MEAM (force field) run on L12-ordered Fe3Pt, +1.2% biaxial strain in the (110) plane finished: lowest optical phonon at the zone centre (negative if imaginary) = 139.1 cm⁻¹
PBEsol run on CsCaBrCl2 [P4/mbm] finished: volume = 32.0 Å³/atom
SCAN run on IrNiCuAl [F-43m] finished: formation energy = -0.47 eV/atom
SCAN+rVV10 run on CdHgO2 [P63/mmc] finished: volume = 16.3 Å³/atom [measured: CdHgO2 (C2/m): volume = 15.04 Å³/atom (diffraction)]